{"formula": "LiInO2", "sg": "I41/amd", "case": "(110) surface, 9.2 Å film", "xc": "r2SCAN meta-GGA", "ionization potential (IP) [eV]": 5.64}
{"formula": "Cu2BiSbS4", "sg": "Pmn21", "xc": "HSEsol", "remark": "doubtful: it includes the strain energy of another functional's geometry", "excess enthalpy over a mechanical mixture of Pnma CuBiS2 and Pnma CuSbS2 [meV atom⁻¹]": 1.567}
{"formula": "MgAl2H8 (magnesium alanate)", "case": "neutral Al vacancy in a sheet, periodic cell with 44 atoms", "xc": "HSE06@PBE", "calculated largest Eg near the Fermi energy [eV]": 2.841, "calculated electronic gap between occupied and empty levels [eV]": 2.841, "total magnetization of the cell [μB]": 3, "largest single-site spin moment (m_max) [μB]": 0.258}
{"formula": "Mg3Zn2O5", "sg": "Immm", "case": "(001) surface, 15.0 Å film", "xc": "PBE+D3(BJ)", "ionization potential (IP) [eV]": 4.26}
{"formula": "InGa2As3 (indium gallium arsenide)", "sg": "I-4m2", "xc": "rVV10", "atomic volume [Å³/atom]": 26.0}
{"formula": "SnHf2SiO8", "sg": "Pmmm", "case": "Al substitutional on Hf (site 2 of 2), site fraction 1/6", "xc": "DFT (PBE)", "remark": "doubtful: the moment doesn't fit the electron count, so bands are partly filled on this k-mesh", "total magnetization of the cell [μB]": 0.861, "largest single-site spin moment (m_max) [μB]": 0.064}
{"formula": "TiNiGe (titanium nickel germanide)", "sg": "Pnma", "case": "(010)-oriented surface, 5.6 Å thick layer", "xc": "DFT (PBEsol)", "work function φ [eV]": 4.33}
{"formula": "(0001) intermetallic Li3Al2 surface", "sg": "R-3m", "case": "18.8 Å thick layer", "xc": "r2SCAN meta-GGA", "remark": "doubtful: it includes the strain energy of another functional's geometry", "E_surf [J m-2]": 2.07}
{"formula": "Cu2GaAlSe4 (copper gallium aluminum selenide)", "sg": "I-4", "case": "neutral Cu vacancy (site 1 of 2), 40-atom supercell, referenced to the pure elements", "xc": "DFT-LDA", "remark": "doubtful: it includes the strain energy of another functional's geometry", "formation enthalpy [eV]": 0.54}
{"formula": "spinel iron chromium sulfide", "case": "neutral Cr vacancy, 28-atom supercell, referenced to the pure elements", "xc": "DFT (PBEsol)", "formation enthalpy [eV]": 2.37}
{"formula": "Sc3Al2N5 (scandium aluminum nitride)", "sg": "R-3m", "case": "Mg substitutional on Al, doped with 16.7% magnesium", "xc": "DFT (PBEsol)", "calculated largest Eg near the Fermi energy [eV]": 0.379, "calculated electronic gap between occupied and empty levels [eV]": 0.000}
{"formula": "(110) intermetallic Li2AgAl surface", "sg": "F-43m", "case": "8.8 Å thick layer", "xc": "DFT (PBEsol)", "average distance from each atom to its closest neighbor [Å]": 2.620, "vertical distance between the film's topmost and bottommost nuclei [Å]": 6.742, "min. internuclear distance [Å]": 2.557}
{"formula": "Cu2SO4 (copper(I) sulfate)", "sg": "Fddd", "case": "neutral S-on-Cu antisite defect, 28-atom supercell, referenced to the pure elements", "xc": "r2SCAN+D3(BJ)", "formation enthalpy [eV]": 0.93}
{"formula": "WS2 (tungsten disulfide)", "sg": "P63/mmc", "case": "free-standing 2D crystal, layer number N = 1", "xc": "PBE+D3(BJ)", "ionization potential (IP) [eV]": 5.65, "expt.": "WS2 (R3m): ionisation energy = 5.74 eV (film, 1 layer)"}
{"formula": "CdZn3O4 (cadmium zinc oxide)", "sg": "P3m1", "case": "(11-20)-oriented surface, 8.4 Å thick layer", "xc": "DFT (PBE)", "ionization potential (IP) [eV]": 5.84}
{"formula": "Ba2TeS", "sg": "P4/mmm", "xc": "GLLB-SC", "me* [m_0]": 0.38}
{"formula": "Na2HCl", "case": "(11-20) film, about 7 Å thick ({110} on the underlying cubic axes), with Br for the outermost Cl", "xc": "DFT-LDA", "E_vac − E_CBM [eV]": 2.03}
{"formula": "CoNiSi2", "sg": "Pmc21", "case": "(110) surface, 8.2 Å film", "xc": "r2SCAN meta-GGA", "work function φ [eV]": 4.53}
{"formula": "PtPdSe4 (platinum palladium selenide)", "sg": "P2/m", "xc": "r2SCAN meta-GGA", "density of states within about 0.4 eV of the Fermi energy [states/eV per atom]": 0.322}
{"formula": "Ga4As3N", "sg": "P-43m", "case": "neutral Ga vacancy, periodic cell with 32 atoms", "xc": "AM05", "remark": "doubtful", "density of states within about 0.4 eV of the Fermi energy [states/eV per atom]": 0.332}
{"formula": "Sn2Si3C4Ge", "sg": "Cm", "case": "N substitutional on C (site 4 of 4), site fraction 1/12", "xc": "r2SCAN meta-GGA", "energy of substitution [eV]": -0.22}
{"formula": "CuSnO2 (copper tin oxide)", "sg": "P4mm", "case": "Au substitutional on Cu, site fraction 1/8", "xc": "MACE-MPA-0 (machine-learned potential)", "remark": "doubtful: it includes the strain energy of another functional's geometry", "energy of substitution [eV]": 1.48}
{"formula": "In2AlP2Sb", "sg": "P3m1", "case": "Se substitutional on P (next to 1 Al and 3 In), site fraction 1/8", "xc": "PBE+D4", "density of states within about 0.4 eV of the Fermi energy [states/eV per atom]": 0.185}
{"formula": "BaMgGe (barium magnesium germanide)", "sg": "P4/nmm", "case": "(100)-oriented surface, 4.6 Å thick layer", "xc": "DFT (PBEsol)", "E_surf [J m-2]": 0.62}
{"formula": "(11-20) ZrSiC2 surface", "sg": "R3m", "case": "9.9 Å thick layer", "xc": "DFT (PBE)", "E_surf [J m-2]": 1.17}
{"formula": "Hf3ZrN4", "sg": "I4/mmm", "xc": "WC", "density of states within about 0.4 eV of the Fermi energy [states/eV per atom]": 0.309}
{"formula": "InGa3PBiSb2", "sg": "Cm", "xc": "DFT (PBE)", "atomic volume [Å³/atom]": 29.8}
{"formula": "SiGe", "sg": "P-3m1", "xc": "DFT (PBE)", "unit-cell edge length a [Å]": 3.953, "cell length c [Å]": 19.57}
{"formula": "In3Sb3SeS5Te3", "case": "free-standing 2D crystal", "xc": "DFT (PBEsol)", "remark": "doubtful", "E_vac − E_CBM [eV]": 5.15}
{"formula": "WMoS4 (tungsten molybdenum sulfide)", "case": "Bi substitutional on Mo in a sheet, doped with 16.7% bismuth", "xc": "r2SCAN meta-GGA", "work function φ [eV]": 5.62}
{"formula": "(10-11) intermetallic NiAl4 surface", "sg": "R-3m", "case": "7.3 Å thick layer", "xc": "EAM (force field)", "E_surf [J m-2]": 1.09}
{"formula": "LaNbO4", "sg": "I41/a", "case": "(001) surface, 5.9 Å film", "xc": "DFT (PBE)", "E_vac − E_CBM [eV]": 2.62}